Simulation summary

1. NbTe$_{2}$Br$_{2}$ (P$\bar{1}$, #2): r2SCAN+D3(BJ)-ATM cell volume per atom 29.8 Å^3/atom
2. RhCaN (P4$_{2}$/mmc, #131): MS-B86bl cell volume per atom 16.7 Å^3/atom
3. IrBaAs$_{2}$ (R$\bar{3}$m, #166): SevenNet-0 (machine-learned potential) (remark: doubtful: it relaxed to a cell whose proportions differ from the given one's by over 8%) cell volume per atom 23.4 Å^3/atom
4. Al$_{2}$Li (Fm$\bar{3}$m, #225): SOGGA cell volume per atom 17.1 Å^3/atom
5. NiWTi$_{2}$ (P4/mmm, #123): r²SCAN cell volume per atom 14.7 Å^3/atom
6. Pd$_{3}$Co (P4/mmm, #123), -2% isotropic strain within the (001) plane: SOGGA cell volume per atom 13.3 Å^3/atom
7. InLaLi$_{2}$O$_{4}$ (I$\bar{4}$2m, #121): PBEsol cell volume per atom 12.3 Å^3/atom
8. InLaFr$_{2}$I$_{6}$ (Fm$\bar{3}$m, #225): SOGGA11 cell volume per atom 68.3 Å^3/atom
9. ordered Ba$_{0.5}$Ca$_{0.5}$SeO$_{3}$ (R$\bar{3}$, #148): r²SCAN cell volume per atom 16.8 Å^3/atom
10. IrKSe$_{2}$ (R$\bar{3}$m, #166): BLYP cell volume per atom 24.7 Å^3/atom
11. MoNbSi$_{4}$ (P4/mmm, #123): SevenNet-0 (machine-learned potential) cell volume per atom 14.3 Å^3/atom
12. epsilon-SnCu$_{3}$ (Pmmn, #59), +0.8% isotropic strain within the (001) plane: SevenNet-l3i5 (machine-learned potential) cell volume per atom 14.5 Å^3/atom; vs experiment: unstrained SnCu3 (Pmmn): volume 14.05 Å³/atom (diffraction)
13. ordered In$_{0.5}$Al$_{0.5}$P$_{0.5}$As$_{0.5}$ (Pmm2, #25): r²SCAN cell volume per atom 24.1 Å^3/atom
14. ordered Sc$_{0.5}$Ga$_{0.5}$N (C2/m, #12): PET-OMat-S (machine-learned potential) cell volume per atom 10.8 Å^3/atom
15. Ga$_{2}$Ag$_{4}$ZrSc (P$\bar{6}$m2, #187): PBEsol cell volume per atom 18.3 Å^3/atom
16. ordered Nb$_{0.5}$Ta$_{0.5}$SiC$_{2}$ (P3m1, #156), -1.6% axial strain in the [11$\bar{2}$0] direction: HSE06 cell volume per atom 12.1 Å^3/atom